triclinic ordered Mo₀.₅W₀.₅Te₂ (space group P1̄, no. 2), neutral Te vacancy (site 1 of 4), periodic cell with 24 atoms / rVV10 / mean outward relaxation of the nearest neighbours around the defect: -0.162 angstrom / maximum host-atom displacement: 0.205 angstrom
orthorhombic GaScAl₂O₆ (space group Imm2, no. 44) / HSE06 / calculated largest spacing between adjacent energy levels near the Fermi level: 4.486 eV / calculated occupied-unoccupied gap: 4.486 eV
orthorhombic NbTi₇Si₈ (space group Pmmm, no. 47) / PBE / lattice parameter a: 4.288 angstrom / lattice parameter b: 7.237 angstrom / cell length c: 7.610 angstrom
B2 cobalt aluminide (space group Pm3̄m, no. 221), (1 1 0) face, d_slab = 12.0 Å / PW91 (remark: doubtful: it includes the strain energy of another functional's geometry) / surface energy γ: 2.06 J m⁻²
rhombohedral ordered In₀.₅Ga₀.₅Te (space group R3̄m, no. 166), Cd atom occupying an In lattice site, 1 out of 7 / r2SCAN / lattice parameter a: 4.296 angstrom / cell length c: 20.77 angstrom / average nearest-neighbor distance at the 6-coordinate dopant site: 3.038 angstrom / relative change in volume per atom: -0.611 %
trigonal ScCuS₂ (space group P3m1, no. 156), (112̄0) face, d_slab = 5.6 Å / r2SCAN / ionisation energy: 5.10 eV
tetragonal hafnium carbide (space group I4/mmm, no. 139), O atom occupying a C lattice site, +0.5% biaxial strain in the (001) plane, 1/16 doping / PBEsol (remark: doubtful) / substitution energy E_sub: -4.42 eV
monoclinic Ta₂Mo₂S₅Te₃ (space group Cm, no. 8), In atom occupying a Mo lattice site (12-fold site), 25% In doping / LDA (remark: doubtful: the average over energy may be far from the value at the Fermi level itself, and can even change the other way) / electronic DOS in a window of about ±0.4 eV centered on the Fermi energy: 0.338 states/eV per atom
tetragonal ordered Ta₀.₅Nb₀.₅Te₄ (space group P422, no. 89), (1 0 0) face, d_slab = 13.0 Å / PBEsol / electron work function: 4.74 eV
tetragonal Cs₂PbCdBr₆ (space group P4/mmm, no. 123) / HSE06@PBE / calculated E_gap: 1.36 eV
cubic lanthanum hexaboride (space group Pm3̄m, no. 221), (1 1 0) face, d_slab = 11.7 Å / LDA / calculated E_gap: 0.00 eV
low cristobalite (silica) / PBE / volume: 15.2 Å³/atom; vs expt.: volume = 14.27 Å³/atom (diffraction)
α-titanium (space group P6₃/mmc, no. 194), (0001) face, d_slab = 4.6 Å / PW91 / electronic DOS in a window of about ±0.2 eV centered on the Fermi energy: 2.063 states/eV per atom
PtPdSi2 (space group Pmn21), (100) surface, 5.3 Å film / PBEsol / mean nearest-neighbor separation: 2.387 angstrom / geometric slab thickness excluding atomic radii: 3.379 angstrom / smallest interatomic separation: 2.368 angstrom
rhombohedral ordered Ga₀.₅Al₀.₅Sb (space group R3m, no. 160), (112̄0) face, d_slab = 8.8 Å / PET-OMAD-S (machine-learned potential) / surface energy γ: 0.56 J m⁻²
trigonal PbSn₂C₃ (space group P3m1, no. 156), In atom occupying a Sn lattice site (site 2 of 2), 1 out of 8 / PBEsol / lattice parameter a: 3.604 angstrom / cell length c: 8.874 angstrom / average nearest-neighbor distance at the 4-coordinate dopant site: 2.222 angstrom / relative change in volume per atom: 0.285 %